Relaxed structures from a DFT study of Pt on Sb's site in Sb2S3 (Pnma)

They can include metastable forms and reference structures, such as a clean host or a free molecule. Learned potentials proposed many of the starting structures, and made any amorphous part.

A periodic cell (PtS36Sb23, charge +1), relaxed in r2SCAN+rVV10 with forces of up to 0.17 eV/Å left:
60
Lattice="0 0 -11.2231 0 -11.4668 0 -11.522 0 0" pbc="T T T"
Sb -3.501 -10.357 -11.211
Sb -1.622 -6.958 -10.557
Sb -9.389 -6.875 -10.557
Sb -5.5 -7.017 -10.47
S -10.388 -0.886 -10.525
S -2.239 -1.489 -10.153
S -5.892 -1.528 -10.056
S -1.412 -9.389 -9.767
S -9.55 -9.257 -9.751
S -5.584 -9.268 -9.444
Sb -0.169 -2.275 -9.015
S -11.325 -6.297 -8.77
S -7.548 -6.336 -8.755
Sb -4.02 -2.682 -8.849
S -3.55 -6.484 -8.739
Sb -7.751 -2.464 -8.649
S -4.01 -0.607 -7.342
S -0.216 -0.451 -7.286
S -7.95 -0.395 -7.33
Sb -11.33 -8.285 -7.153
Sb -7.519 -8.329 -7.225
Sb -3.631 -8.429 -7.146
S -6.161 -3.36 -6.83
S -2.057 -3.494 -6.586
S -9.785 -3.452 -6.514
S -5.562 -7.329 -5.983
S -9.409 -7.159 -5.941
S -1.743 -7.217 -5.917
Sb -2.182 -1.214 -5.6
Sb -6.012 -1.146 -5.619
Sb -9.892 -1.169 -5.515
Sb -0.205 -4.524 -4.92
Sb -7.953 -4.562 -4.789
Sb -3.998 -4.65 -4.704
S -7.57 -10.056 -4.482
S -11.335 -9.954 -4.547
S -3.589 -10.136 -4.432
S -4.124 -2.319 -3.948
S -7.825 -2.288 -3.807
S -0.189 -2.308 -3.807
Sb -9.433 -8.813 -3.29
Sb -5.585 -9.036 -3.204
Sb -1.712 -8.917 -3.221
S -9.763 -5.191 -3.074
S -2.13 -5.198 -3.08
S -5.907 -5.263 -3.016
S -5.567 -11.06 -1.764
S -9.545 -10.799 -1.704
S -1.417 -10.91 -1.575
Sb -9.774 -3.119 -1.623
Sb -5.922 -3.236 -1.514
Sb -2.105 -3.168 -1.481
S -11.325 -7.993 -1.07
S -7.43 -8.076 -1.022
S -3.659 -8.095 -1.004
S -0.164 -4.267 -0.339
S -7.877 -4.201 -0.263
S -3.957 -4.347 -0.232
Pt -11.193 -10.116 -0.084
Sb -7.471 -10.351 -0.026

A periodic cell (PtS36Sb23, charge +3), relaxed in r2SCAN+rVV10 with forces of up to 0.11 eV/Å left:
60
Lattice="0 0 -11.2231 0 -11.4668 0 -11.522 0 0" pbc="T T T"
Sb -7.608 -10.28 -11.181
Sb -3.916 -10.264 -11.179
Pt -0.015 -9.905 -11.077
Sb -5.767 -6.891 -10.489
Sb -9.638 -6.767 -10.475
Sb -1.903 -6.759 -10.455
S -9.651 -1.399 -10.194
S -5.785 -1.404 -10.208
S -1.903 -1.406 -10.194
S -5.761 -9.353 -9.628
S -9.81 -9.186 -9.624
S -1.719 -9.169 -9.603
Sb -7.722 -2.497 -8.936
Sb -3.826 -2.494 -8.93
Sb -0.009 -2.531 -8.924
S -7.627 -6.463 -8.69
S -3.916 -6.457 -8.685
S -0.001 -6.175 -8.669
S -7.686 -0.519 -7.364
S -3.842 -0.517 -7.365
S -0.003 -0.539 -7.377
Sb -11.519 -8.332 -7.343
Sb -7.647 -8.416 -7.064
Sb -3.881 -8.424 -7.054
S -9.586 -3.462 -6.628
S -1.922 -3.464 -6.628
S -5.752 -3.439 -6.622
S -9.53 -7.218 -5.936
S -1.969 -7.228 -5.948
S -5.759 -7.301 -5.838
Sb -9.607 -1.205 -5.649
Sb -5.765 -1.199 -5.617
Sb -1.923 -1.206 -5.643
Sb -11.506 -4.537 -4.882
Sb -7.658 -4.548 -4.864
Sb -3.84 -4.549 -4.864
S -0.031 -9.954 -4.802
S -3.764 -10.051 -4.366
S -7.806 -10.061 -4.339
S -11.519 -2.309 -3.859
S -7.667 -2.303 -3.854
S -3.84 -2.303 -3.852
Sb -9.731 -8.711 -3.573
Sb -1.848 -8.704 -3.576
Sb -5.791 -8.869 -3.123
S -5.747 -5.253 -3.108
S -9.58 -5.221 -3.123
S -1.907 -5.225 -3.124
S -10.519 -10.897 -1.759
S -1.054 -10.892 -1.755
S -5.758 -10.96 -1.696
Sb -9.564 -3.23 -1.574
Sb -5.744 -3.245 -1.594
Sb -1.914 -3.237 -1.572
S -7.758 -8.069 -1.032
S -3.777 -8.057 -1.017
S -0.016 -7.825 -0.816
S -11.487 -4.342 -0.311
S -7.643 -4.332 -0.278
S -3.826 -4.333 -0.281

A periodic cell (PtS36Sb23, charge -1), relaxed in r2SCAN+rVV10 with forces of up to 0.12 eV/Å left:
60
Lattice="0 0 -11.2231 0 -11.4668 0 -11.522 0 0" pbc="T T T"
Sb -3.741 -10.334 -11.219
Sb -9.701 -6.921 -10.8
Sb -1.818 -6.921 -10.786
Sb -5.758 -6.935 -10.351
S -5.788 -1.473 -10.128
S -9.58 -1.401 -10.128
S -2 -1.416 -10.122
S -9.863 -9.274 -9.869
S -1.643 -9.265 -9.858
S -5.772 -9.21 -9.415
S -11.51 -6.259 -8.892
Sb -7.709 -2.58 -8.895
Sb -3.862 -2.596 -8.893
Sb -0.021 -2.485 -8.916
S -7.71 -6.317 -8.736
S -3.791 -6.347 -8.743
S -3.857 -0.559 -7.368
S -7.699 -0.544 -7.366
S -0.014 -0.481 -7.367
Sb -11.505 -8.175 -7.257
Sb -7.698 -8.269 -7.208
Sb -3.804 -8.295 -7.194
S -9.622 -3.431 -6.576
S -5.769 -3.427 -6.578
S -1.909 -3.436 -6.582
S -1.884 -7.129 -5.955
S -5.74 -7.295 -5.924
S -9.606 -7.116 -5.946
Sb -5.784 -1.153 -5.609
Sb -9.617 -1.143 -5.626
Sb -1.949 -1.149 -5.629
Sb -11.52 -4.524 -4.811
Sb -7.683 -4.531 -4.838
Sb -3.839 -4.529 -4.839
S -7.763 -10.091 -4.469
S -3.761 -10.108 -4.479
S -0.011 -10.004 -4.534
S -7.677 -2.261 -3.866
S -3.86 -2.257 -3.872
S -0.004 -2.262 -3.82
Sb -5.769 -9.07 -3.229
Sb -1.884 -8.951 -3.2
Sb -9.665 -8.939 -3.187
S -5.756 -5.197 -3.088
S -9.566 -5.124 -3.075
S -1.95 -5.118 -3.077
S -5.742 -11.06 -1.756
S -9.853 -10.906 -1.577
S -1.681 -10.907 -1.566
Sb -5.75 -3.186 -1.552
Sb -9.561 -3.089 -1.567
Sb -1.935 -3.087 -1.562
S -11.507 -7.368 -1.371
S -7.657 -8.096 -1.062
S -3.862 -8.089 -1.04
S -7.666 -4.273 -0.299
S -3.819 -4.277 -0.298
S -11.507 -4.096 -0.27
Pt -0.003 -10.153 -0.087
Sb -7.786 -10.335 -0.004

A periodic cell (PtS36Sb23, atomic moments summing to 0.7 μB), relaxed in r2SCAN+rVV10:
60
Lattice="0 0 -11.2231 0 -11.4668 0 -11.522 0 0" pbc="T T T"
Sb -9.647 -6.83 -10.648
Sb -1.862 -6.835 -10.636
Sb -5.754 -6.94 -10.443
S -5.793 -1.451 -10.15
S -9.618 -1.395 -10.149
S -1.971 -1.418 -10.142
S -9.831 -9.228 -9.829
S -1.662 -9.221 -9.813
S -5.77 -9.197 -9.452
Sb -7.722 -2.556 -8.924
Sb -3.862 -2.569 -8.913
Sb -0.022 -2.504 -8.898
S -3.776 -6.359 -8.751
S -7.736 -6.33 -8.754
S -11.504 -6.239 -8.812
S -7.701 -0.555 -7.36
S -3.864 -0.56 -7.36
S -0.018 -0.502 -7.363
Sb -7.69 -8.3 -7.221
Sb -3.805 -8.327 -7.196
Sb -11.499 -8.227 -7.221
S -9.62 -3.452 -6.582
S -5.772 -3.46 -6.579
S -1.918 -3.453 -6.591
S -5.741 -7.281 -5.976
S -1.89 -7.152 -5.963
S -9.587 -7.144 -5.947
Sb -9.629 -1.174 -5.623
Sb -5.789 -1.188 -5.616
Sb -1.948 -1.178 -5.623
Sb -7.683 -4.557 -4.838
Sb -3.845 -4.558 -4.837
Sb -0.002 -4.534 -4.831
S -0.007 -9.983 -4.575
S -7.756 -10.084 -4.469
S -3.765 -10.087 -4.486
S -7.69 -2.294 -3.855
S -3.854 -2.291 -3.863
S -0.011 -2.28 -3.833
Sb -9.634 -8.883 -3.285
Sb -1.901 -8.885 -3.297
Sb -5.767 -9.016 -3.222
S -9.595 -5.161 -3.073
S -5.758 -5.215 -3.086
S -1.929 -5.163 -3.072
S -5.733 -11.015 -1.764
S -9.851 -10.817 -1.608
S -1.674 -10.816 -1.6
Sb -5.753 -3.19 -1.565
Sb -9.581 -3.128 -1.574
Sb -1.922 -3.134 -1.566
S -11.514 -7.691 -1.156
S -7.648 -8.045 -1.047
S -3.859 -8.042 -1.024
S -7.671 -4.275 -0.305
S -3.822 -4.28 -0.298
S -11.505 -4.198 -0.288
Pt -11.519 -9.965 -0.133
Sb -7.768 -10.301 -0.02
Sb -3.743 -10.306 -0.011

A periodic cell (PtS36Sb23, charge +2, atomic moments summing to 0.7 μB), relaxed in r2SCAN+rVV10 with forces of up to 0.16 eV/Å left:
60
Lattice="0 0 -11.2231 0 -11.4668 0 -11.522 0 0" pbc="T T T"
Sb -3.461 -10.348 -11.22
Sb -1.593 -6.964 -10.563
Sb -5.465 -7.008 -10.459
Sb -9.352 -6.874 -10.545
S -10.382 -0.894 -10.533
S -2.262 -1.473 -10.164
S -5.934 -1.491 -10.056
S -1.381 -9.403 -9.77
S -9.507 -9.291 -9.76
S -5.574 -9.287 -9.46
Sb -0.192 -2.255 -9.018
S -11.291 -6.342 -8.765
Sb -4.039 -2.637 -8.841
S -3.54 -6.493 -8.728
S -7.516 -6.352 -8.744
Sb -7.782 -2.455 -8.65
S -4.026 -0.579 -7.337
S -7.963 -0.39 -7.32
S -0.231 -0.438 -7.288
Sb -7.499 -8.344 -7.195
Sb -3.618 -8.442 -7.136
Sb -11.312 -8.322 -7.137
S -6.169 -3.348 -6.836
S -2.077 -3.481 -6.606
S -9.809 -3.455 -6.53
S -5.538 -7.325 -5.972
S -9.398 -7.167 -5.938
S -1.716 -7.235 -5.925
Sb -2.184 -1.211 -5.606
Sb -6.016 -1.14 -5.61
Sb -9.887 -1.178 -5.52
Sb -0.219 -4.521 -4.92
Sb -7.967 -4.555 -4.801
Sb -4.014 -4.632 -4.714
S -11.295 -9.981 -4.51
S -7.541 -10.037 -4.483
S -3.579 -10.134 -4.402
S -4.131 -2.31 -3.931
S -7.849 -2.284 -3.815
S -0.209 -2.31 -3.804
Sb -9.398 -8.781 -3.309
Sb -5.563 -8.981 -3.222
Sb -1.684 -8.91 -3.218
S -9.781 -5.204 -3.087
S -2.149 -5.216 -3.09
S -5.929 -5.258 -3.034
S -5.567 -11.036 -1.779
S -9.5 -10.789 -1.689
S -1.389 -10.903 -1.569
Sb -9.796 -3.145 -1.624
Sb -5.945 -3.248 -1.516
Sb -2.123 -3.19 -1.503
S -11.292 -7.985 -1.059
S -3.63 -8.082 -1.011
S -7.408 -8.016 -1.05
S -0.19 -4.281 -0.334
S -7.898 -4.224 -0.261
S -3.994 -4.342 -0.231
Sb -7.404 -10.278 -0.068
Pt -11.148 -10.116 -0.082

A periodic cell (PtS36Sb23, charge -3), relaxed in r2SCAN+rVV10 with forces of up to 0.16 eV/Å left:
60
Lattice="0 0 -11.2231 0 -11.4668 0 -11.522 0 0" pbc="T T T"
Sb -3.673 -10.256 -11.213
Sb -1.778 -6.878 -10.577
Sb -9.487 -6.84 -10.444
Sb -5.625 -6.908 -10.293
S -5.827 -1.499 -10.152
S -9.645 -1.475 -10.139
S -2.011 -1.47 -10.145
S -1.647 -9.199 -9.775
S -5.655 -9.168 -9.359
S -9.512 -9.004 -9.268
Sb -7.754 -2.611 -8.904
Sb -3.905 -2.624 -8.911
Sb -0.069 -2.591 -8.933
S -0.056 -6.151 -8.707
S -3.725 -6.27 -8.64
S -7.412 -6.151 -8.54
S -7.723 -0.571 -7.399
S -3.898 -0.598 -7.396
S -0.045 -0.57 -7.401
Sb -7.693 -8.27 -7.272
Sb -11.508 -8.196 -7.261
Sb -3.76 -8.279 -7.089
S -9.639 -3.475 -6.622
S -5.796 -3.469 -6.591
S -1.954 -3.475 -6.622
S -9.612 -7.187 -5.948
S -5.601 -7.227 -5.798
S -1.855 -7.156 -5.827
Sb -9.629 -1.183 -5.666
Sb -1.955 -1.207 -5.64
Sb -5.779 -1.12 -5.599
Sb -7.75 -4.575 -4.897
Sb -3.959 -4.595 -4.9
Sb -0.082 -4.607 -4.828
S -4.071 -10.229 -4.677
S -0.06 -10.154 -4.676
S -7.755 -10.178 -4.62
S -7.738 -2.313 -3.887
S -3.879 -2.309 -3.887
S -0.053 -2.309 -3.872
Sb -5.884 -9.1 -3.412
Sb -1.911 -9.099 -3.224
Sb -9.876 -9.212 -3.066
S -9.625 -5.179 -3.118
S -5.803 -5.197 -3.117
S -1.953 -5.203 -3.088
S -1.952 -11.165 -1.808
S -5.815 -10.997 -1.686
Sb -5.769 -3.167 -1.6
Sb -1.957 -3.151 -1.616
Sb -9.581 -3.132 -1.616
S -9.588 -11.129 -1.547
Pt -0.312 -9.531 -1.165
S -3.827 -8.049 -1.05
S -11.277 -7.351 -0.961
S -7.724 -8.025 -0.916
S -7.677 -4.289 -0.356
S -3.867 -4.295 -0.35
S -0.011 -4.145 -0.306
Sb -7.707 -10.315 -0.003

A periodic cell (PtS36Sb23, charge -2, atomic moments summing to 0.6 μB), relaxed in r2SCAN+rVV10 with forces of up to 0.18 eV/Å left:
60
Lattice="0 0 -11.2231 0 -11.4668 0 -11.522 0 0" pbc="T T T"
Sb -1.763 -6.85 -10.596
Sb -9.53 -6.805 -10.477
Sb -5.631 -6.92 -10.336
S -9.649 -1.396 -10.17
S -5.802 -1.456 -10.148
S -1.999 -1.481 -10.126
S -1.672 -9.242 -9.964
S -5.721 -9.195 -9.418
S -9.515 -8.992 -9.3
Sb -3.891 -2.633 -8.919
Sb -0.04 -2.559 -8.926
Sb -7.754 -2.539 -8.934
S -3.687 -6.355 -8.685
S -0.103 -6.173 -8.723
S -7.417 -6.153 -8.593
S -3.881 -0.608 -7.373
S -0.021 -0.555 -7.383
S -7.711 -0.546 -7.377
Sb -7.679 -8.274 -7.343
Sb -0.064 -8.227 -7.263
Sb -3.757 -8.317 -7.055
S -9.62 -3.489 -6.602
S -5.79 -3.479 -6.579
S -1.926 -3.474 -6.616
S -9.638 -7.199 -6.017
S -5.606 -7.227 -5.833
S -1.871 -7.194 -5.797
Sb -9.627 -1.194 -5.644
Sb -5.754 -1.182 -5.603
Sb -1.944 -1.209 -5.636
Sb -7.713 -4.582 -4.875
Sb -3.896 -4.61 -4.862
Sb -0.033 -4.6 -4.827
S -11.496 -10.131 -4.647
S -7.777 -10.116 -4.59
S -3.967 -10.143 -4.566
S -7.707 -2.323 -3.868
S -3.85 -2.312 -3.879
S -0.038 -2.316 -3.859
Sb -9.64 -8.987 -3.399
Sb -5.789 -9.003 -3.323
Sb -1.797 -9.215 -3.072
S -9.609 -5.174 -3.09
S -5.774 -5.204 -3.097
S -1.938 -5.224 -3.078
S -1.993 -11.288 -1.716
S -5.902 -10.978 -1.731
S -9.873 -10.794 -1.663
Sb -5.758 -3.167 -1.588
Sb -1.938 -3.175 -1.603
Sb -9.581 -3.119 -1.602
S -3.888 -8.129 -1.145
S -7.719 -7.936 -0.931
S -11.256 -7.558 -0.921
Pt -0.368 -9.784 -0.77
S -7.673 -4.263 -0.334
S -3.861 -4.293 -0.322
S -11.502 -4.187 -0.303
Sb -3.907 -10.33 -0.036
Sb -7.909 -10.214 -0.02

A periodic cell (PtS36Sb23, charge +1), relaxed in r2SCAN+rVV10 with forces of up to 0.14 eV/Å left:
60
Lattice="0 0 -11.2231 0 -11.4668 0 -11.522 0 0" pbc="T T T"
Sb -3.771 -10.292 -11.117
Sb -1.852 -7.055 -10.527
Sb -9.237 -6.618 -10.529
Sb -5.568 -6.884 -10.419
S -5.839 -1.456 -10.198
S -9.663 -1.441 -10.193
S -1.989 -1.435 -10.224
S -1.896 -9.333 -9.585
S -5.693 -9.235 -9.574
S -10.209 -8.461 -9.08
Sb -3.906 -2.557 -8.96
Sb -0.059 -2.517 -8.97
Sb -7.74 -2.566 -8.921
S -3.742 -6.37 -8.689
S -7.505 -6.267 -8.683
S -11.345 -6.818 -8.415
S -7.736 -0.573 -7.386
S -3.867 -0.569 -7.402
S -0.049 -0.543 -7.385
Sb -3.804 -8.456 -7.225
Sb -7.692 -8.423 -7.226
S -5.79 -3.482 -6.659
S -9.642 -3.473 -6.62
S -1.962 -3.488 -6.61
Pt -11.507 -7.704 -6.25
S -5.733 -7.354 -6.002
S -2.212 -7.273 -5.783
S -9.284 -7.228 -5.805
Sb -1.956 -1.207 -5.682
Sb -9.63 -1.211 -5.635
Sb -5.805 -1.234 -5.639
Sb -7.719 -4.58 -4.906
Sb -3.852 -4.604 -4.897
Sb -0.023 -4.615 -4.849
S -7.662 -10.079 -4.683
S -11.49 -9.457 -4.738
S -3.877 -10.161 -4.419
S -7.704 -2.314 -3.896
S -3.907 -2.346 -3.873
S -0.035 -2.336 -3.857
Sb -5.794 -8.925 -3.516
Sb -9.463 -8.738 -3.368
Sb -2.004 -8.761 -3.256
S -5.8 -5.285 -3.13
S -9.621 -5.227 -3.12
S -1.944 -5.243 -3.123
S -9.569 -10.905 -1.996
S -1.775 -10.924 -1.879
S -5.924 -10.873 -1.754
Sb -5.737 -3.282 -1.654
Sb -9.635 -3.199 -1.602
Sb -1.931 -3.2 -1.619
S -11.481 -7.964 -1.149
S -3.748 -8.008 -0.959
S -7.73 -7.907 -0.881
Sb -11.47 -10.266 -0.28
S -7.706 -4.318 -0.314
S -3.827 -4.335 -0.329
S -0.028 -4.284 -0.339
Sb -7.695 -10.305 -0.161

A periodic cell (PtS36Sb23, charge +3), relaxed in r2SCAN+rVV10:
60
Lattice="0 0 -11.2231 0 -11.4668 0 -11.522 0 0" pbc="T T T"
Sb -3.785 -10.296 -11.119
Sb -9.06 -6.373 -10.678
Sb -1.778 -7.099 -10.62
Sb -5.459 -6.853 -10.425
S -5.864 -1.45 -10.206
S -1.985 -1.453 -10.242
S -9.657 -1.422 -10.118
S -1.924 -9.335 -9.568
S -5.637 -9.178 -9.494
Sb -0.07 -2.551 -8.983
Sb -3.931 -2.548 -9.006
Sb -7.73 -2.542 -8.87
S -3.667 -6.299 -8.689
S -7.476 -6.237 -8.72
S -10.41 -8.513 -8.512
S -11.402 -6.71 -8.512
Sb -3.846 -8.41 -7.37
S -3.872 -0.535 -7.449
S -0.076 -0.538 -7.405
S -7.721 -0.529 -7.34
Sb -7.711 -8.334 -7.203
S -5.77 -3.497 -6.613
S -9.643 -3.444 -6.602
Pt -11.517 -7.99 -6.492
S -2.024 -3.467 -6.548
S -5.711 -7.317 -6.009
S -2.065 -7.352 -5.758
S -9.406 -7.127 -5.817
Sb -1.948 -1.13 -5.799
Sb -5.846 -1.217 -5.666
Sb -9.638 -1.199 -5.581
Sb -7.757 -4.571 -4.921
Sb -3.859 -4.643 -4.865
S -11.453 -9.631 -4.819
Sb -0.046 -4.57 -4.831
S -7.677 -9.998 -4.668
S -3.854 -10.147 -4.417
S -7.72 -2.301 -3.915
S -0.032 -2.323 -3.826
S -3.96 -2.426 -3.694
Sb -5.756 -8.887 -3.482
Sb -9.485 -8.754 -3.368
Sb -1.972 -8.834 -3.303
S -5.862 -5.336 -3.145
S -1.919 -5.28 -3.107
S -9.62 -5.2 -3.111
S -9.585 -10.926 -1.994
S -1.793 -10.994 -1.881
S -5.926 -10.865 -1.76
Sb -5.607 -3.262 -1.835
Sb -9.681 -3.197 -1.599
Sb -1.902 -3.227 -1.61
S -11.421 -8.055 -1.032
S -3.749 -8.036 -1.01
S -7.638 -7.879 -0.958
S -3.823 -4.313 -0.363
Sb 0 -10.384 -0.262
S -0.004 -4.318 -0.296
Sb -7.748 -10.286 -0.232
S -7.834 -4.373 -0.226

A periodic cell (PtS36Sb23, charge -1), relaxed in r2SCAN+rVV10 with forces of up to 0.21 eV/Å left:
60
Lattice="0 0 -11.2231 0 -11.4668 0 -11.522 0 0" pbc="T T T"
Sb -5.761 -6.98 -10.542
Sb -9.666 -6.974 -10.184
Sb -1.856 -6.979 -10.22
S -9.62 -1.475 -10.211
S -5.78 -1.474 -10.191
S -1.945 -1.474 -10.209
S -5.762 -9.285 -9.611
S -9.625 -9.301 -9.482
S -1.894 -9.297 -9.473
Sb -3.855 -2.595 -8.954
Sb -7.699 -2.593 -8.948
Sb -0.015 -2.555 -8.928
S -7.645 -6.374 -8.685
S -3.879 -6.361 -8.717
S -0.006 -6.318 -8.383
S -7.704 -0.595 -7.402
S -3.832 -0.596 -7.403
S -0.008 -0.542 -7.407
Sb -7.624 -8.448 -7.16
Sb -3.861 -8.413 -7.166
S -5.762 -3.472 -6.661
S -9.605 -3.466 -6.63
S -1.914 -3.472 -6.624
Pt -11.518 -7.636 -6.397
S -5.75 -7.258 -5.962
S -9.305 -7.238 -5.853
S -2.208 -7.177 -5.855
Sb -9.613 -1.196 -5.647
Sb -5.769 -1.224 -5.634
Sb -1.931 -1.196 -5.649
Sb -11.51 -4.603 -4.885
Sb -7.666 -4.592 -4.897
Sb -3.824 -4.591 -4.898
S -0.008 -9.384 -4.833
S -7.67 -10.063 -4.58
S -3.861 -10.074 -4.592
S -7.68 -2.309 -3.908
S -3.846 -2.306 -3.905
S -0.002 -2.325 -3.865
Sb -5.764 -9.006 -3.317
Sb -2.032 -8.766 -3.287
Sb -9.513 -8.735 -3.298
S -9.584 -5.232 -3.14
S -5.754 -5.248 -3.126
S -1.917 -5.228 -3.141
S -9.663 -10.906 -1.966
S -1.871 -10.918 -1.951
S -5.76 -10.972 -1.787
Sb -9.59 -3.222 -1.588
Sb -5.745 -3.247 -1.594
Sb -1.894 -3.216 -1.595
S -0.007 -8.017 -1.097
S -7.721 -8.008 -0.986
S -3.805 -7.997 -0.968
S -11.501 -4.333 -0.348
S -7.662 -4.349 -0.333
S -3.813 -4.344 -0.339
Sb -0.001 -10.291 -0.204
Sb -7.75 -10.283 -0.048
Sb -3.783 -10.28 -0.027

A periodic cell (PtS36Sb23, charge -3), relaxed in r2SCAN+rVV10 with forces of up to 0.11 eV/Å left:
60
Lattice="0 0 -11.2231 0 -11.4668 0 -11.522 0 0" pbc="T T T"
Sb -5.757 -6.994 -10.592
Sb -9.697 -6.926 -10.407
Sb -1.811 -6.928 -10.431
S -9.643 -1.454 -10.154
S -5.791 -1.483 -10.174
S -1.934 -1.452 -10.153
S -9.609 -9.25 -9.587
S -1.924 -9.242 -9.572
S -5.767 -9.204 -9.546
Sb -7.708 -2.557 -8.869
Sb -3.866 -2.554 -8.875
Sb -0.024 -2.55 -8.868
S -3.818 -6.271 -8.778
S -0.005 -6.402 -8.705
S -7.722 -6.281 -8.749
S -7.691 -0.543 -7.387
S -3.851 -0.543 -7.39
S -0.005 -0.567 -7.333
Sb -7.686 -8.29 -7.211
Sb -3.806 -8.272 -7.241
S -5.77 -3.432 -6.683
S -9.599 -3.459 -6.592
S -1.921 -3.462 -6.584
Pt -11.511 -6.884 -6.265
S -5.751 -7.221 -6.006
S -9.3 -7.16 -5.681
S -2.217 -7.124 -5.708
Sb -5.76 -1.176 -5.697
Sb -9.651 -1.215 -5.51
Sb -1.868 -1.217 -5.503
Sb -11.514 -4.713 -4.913
Sb -7.693 -4.602 -4.852
Sb -3.806 -4.605 -4.855
S -0.02 -9.992 -4.713
S -7.718 -10.066 -4.615
S -3.849 -10.092 -4.634
S -7.678 -2.303 -3.854
S -3.848 -2.299 -3.86
S -0.002 -2.092 -3.767
Sb -9.651 -8.891 -3.445
Sb -1.936 -8.946 -3.438
Sb -5.783 -9.021 -3.266
S -5.753 -5.265 -3.081
S -9.564 -5.226 -3.11
S -1.943 -5.222 -3.115
S -9.606 -10.966 -1.845
S -5.767 -11.039 -1.841
S -1.94 -10.98 -1.831
Sb -9.582 -3.176 -1.64
Sb -5.741 -3.232 -1.581
Sb -1.897 -3.167 -1.643
S -7.651 -8.077 -1.121
S -3.883 -8.07 -1.097
S -0.015 -8.055 -1.075
S -11.504 -4.281 -0.385
S -7.672 -4.302 -0.337
S -3.801 -4.294 -0.334
Sb -7.761 -10.313 -0.083
Sb -0.002 -10.318 -0.097
Sb -3.78 -10.302 -0.044

A periodic cell (PtS36Sb23, charge -2, atomic moments summing to 0.7 μB), relaxed in r2SCAN+rVV10 with forces of up to 0.16 eV/Å left:
60
Lattice="0 0 -11.2231 0 -11.4668 0 -11.522 0 0" pbc="T T T"
Sb -5.761 -7.005 -10.568
Sb -1.82 -6.94 -10.275
Sb -9.692 -6.935 -10.247
S -9.628 -1.475 -10.202
S -5.779 -1.483 -10.183
S -1.935 -1.469 -10.197
S -5.761 -9.265 -9.577
S -9.64 -9.275 -9.53
S -1.882 -9.272 -9.519
Sb -7.694 -2.587 -8.918
Sb -3.859 -2.585 -8.922
Sb -0.017 -2.562 -8.929
S -7.689 -6.345 -8.701
S -3.841 -6.335 -8.738
S -0.007 -6.352 -8.461
S -7.712 -0.592 -7.394
S -3.823 -0.593 -7.392
S -0.001 -0.568 -7.371
Sb -7.658 -8.391 -7.164
Sb -3.823 -8.36 -7.183
S -5.764 -3.464 -6.689
S -9.597 -3.498 -6.619
S -1.917 -3.499 -6.61
Pt -0.007 -7.362 -6.24
S -5.744 -7.259 -5.989
S -2.279 -7.109 -5.751
S -9.249 -7.17 -5.748
Sb -5.765 -1.224 -5.651
Sb -9.637 -1.227 -5.593
Sb -1.895 -1.231 -5.588
S -0.01 -9.413 -4.851
Sb -11.516 -4.708 -4.945
Sb -7.688 -4.62 -4.881
Sb -3.824 -4.612 -4.884
S -7.678 -10.083 -4.595
S -3.859 -10.095 -4.61
S -7.669 -2.318 -3.883
S -3.852 -2.305 -3.885
S -0.003 -2.283 -3.87
Sb -5.76 -9.03 -3.311
Sb -9.528 -8.793 -3.327
Sb -2.015 -8.822 -3.311
S -5.749 -5.287 -3.1
S -9.586 -5.238 -3.143
S -1.918 -5.231 -3.15
S -1.89 -10.953 -1.922
S -9.641 -10.937 -1.923
S -5.756 -11.004 -1.795
Sb -5.74 -3.261 -1.617
Sb -9.583 -3.207 -1.613
Sb -1.895 -3.199 -1.626
S -0.009 -8.04 -1.116
S -7.678 -8.041 -1.033
S -3.852 -8.031 -1.024
S -11.501 -4.315 -0.371
S -7.672 -4.339 -0.349
S -3.793 -4.332 -0.35
Sb -7.761 -10.297 -0.062
Sb -0.004 -10.29 -0.149
Sb -3.774 -10.293 -0.043

A periodic cell (PtS36Sb23, atomic moments summing to 0.7 μB), relaxed in r2SCAN+rVV10 with forces of up to 0.14 eV/Å left:
60
Lattice="0 0 -11.2231 0 -11.4668 0 -11.522 0 0" pbc="T T T"
Sb -5.769 -7.018 -10.473
Sb -9.633 -6.995 -10.22
Sb -1.871 -6.987 -10.233
S -9.613 -1.466 -10.219
S -5.778 -1.463 -10.198
S -1.943 -1.46 -10.216
S -5.749 -9.33 -9.605
S -9.623 -9.313 -9.496
S -1.909 -9.308 -9.495
Sb -7.694 -2.582 -8.954
Sb -3.851 -2.579 -8.96
Sb -0.012 -2.536 -8.929
S -7.621 -6.394 -8.685
S -3.864 -6.383 -8.658
S -11.516 -6.354 -8.42
S -7.699 -0.587 -7.4
S -3.828 -0.585 -7.398
S -0.001 -0.523 -7.41
Sb -7.654 -8.493 -7.147
Sb -3.887 -8.492 -7.146
S -5.758 -3.467 -6.658
S -9.607 -3.464 -6.628
S -1.91 -3.466 -6.623
Pt -0.045 -7.609 -6.413
S -5.765 -7.293 -5.974
S -9.334 -7.204 -5.905
S -2.223 -7.161 -5.878
Sb -9.608 -1.195 -5.65
Sb -1.92 -1.191 -5.659
Sb -5.771 -1.225 -5.629
S -0.008 -9.349 -4.851
Sb -11.512 -4.571 -4.869
Sb -7.669 -4.579 -4.898
Sb -3.841 -4.561 -4.882
S -7.693 -10.042 -4.592
S -3.851 -10.041 -4.572
S -7.679 -2.305 -3.905
S -3.841 -2.292 -3.89
S -11.519 -2.313 -3.85
Sb -5.773 -8.97 -3.326
Sb -9.497 -8.723 -3.305
Sb -2.014 -8.785 -3.235
S -9.581 -5.236 -3.141
S -5.754 -5.248 -3.131
S -1.922 -5.231 -3.139
S -9.661 -10.877 -1.965
S -1.847 -10.915 -1.956
S -5.775 -10.961 -1.815
Sb -5.743 -3.255 -1.585
Sb -9.584 -3.239 -1.576
Sb -1.895 -3.234 -1.578
S -0.023 -8.005 -1.075
S -7.69 -7.983 -0.977
S -3.81 -8.008 -1.026
S -7.646 -4.366 -0.321
S -3.818 -4.354 -0.324
S -11.493 -4.344 -0.332
Sb -11.516 -10.29 -0.156
Sb -7.748 -10.304 -0.083
Sb -3.792 -10.299 -0.054
